First-principles data

In₂CoSr₂O₆ (C2/m) / OFR2 / total magnetic moment per atom 0.3 μB per atom
Cu₃FeHf₄ (Pmmm), +2.4% (001) biaxial strain / r2SCAN / density of states N(E) averaged over approximately E_F ± 0.2 eV 0.782 states/eV per atom / degree of spin polarisation around E_F 21.28 % / largest local spin magnetic moment μ_spin 1.517 μB
CuCo₃Mo₃ (R3m) / EAM (force field) / elastic stiffness constant C44 40.64 GPa / Poisson's ratio (Hill) 0.385 / polycrystalline longitudinal sound velocity 4.359 km/s / v_t (polycrystal) 1.884 km/s / Debye characteristic temperature from elastic data 263.6 K
Al₂Ru (I4/mmm), uniaxially strained by +1% along [001] / r2SCAN / average transverse strain -0.264 %
Ni₃Pt₂Mo₃Mn₂ (P4/mmm) / PET-OMat-S (machine-learned potential) / bulk modulus B_0 196 GPa
CrEuSb₃ (Pbcm) / PBE+U / a 13.79 Å / b 6.257 Å / unit-cell edge length c 6.055 Å
Pt₂SrBaGe₆ (Amm2) / WC (remark: doubtful) / density of states N(E) averaged over approximately E_F ± 0.2 eV 0.319 states/eV per atom
Sn₂Ba₃O₇ (Cmmm) / PBEsol / m_h* (harmonic average over directions) 1.219 m0
C6H8N2O2 (P21/c) / rVV10 / V/N 8 Å^3/atom; vs lab value: volume 9.13 Å³/atom (100 K, diffraction)
InB3N3P (Amm2) / AM05 / density of states N(E) averaged over approximately E_F ± 0.2 eV 0.326 states/eV per atom
Mn₃NbTi₂ (P4/mmm), ε = -2.25% along [001], all other strain components zero / r2SCAN / reflectivity R(λ = 589 nm) 56.67 % / refractive index at 589 nm 5.045 / extinction coefficient at 589 nm 3.167 / refractive index at 193 nm 0.754 / extinction coefficient at 193 nm 2.759
Al₄CuRu₃ (Cmmm) / PET-OMat-S (machine-learned potential) (remark: without LO-TO splitting) / ω_max(Γ) 417 cm^-1
AlCr (Fd-3m) / r2SCAN / calculated direct band gap 1.176 eV
CdInLaTeSe₂ (Pm) / SOGGA (remark: doubtful: it includes the strain energy of another functional's geometry) / E_f -0.9 eV atom⁻¹
RbCl₂ (I4/mmm), -1.5% (110) biaxial strain / PBEsol / V/N 33 Å^3/atom
Bi₂MgO₄ (C2/m), 6 GPa / HSE06 / calculated direct band gap 3.330 eV / m_h* (harmonic average over directions) 0.832 m0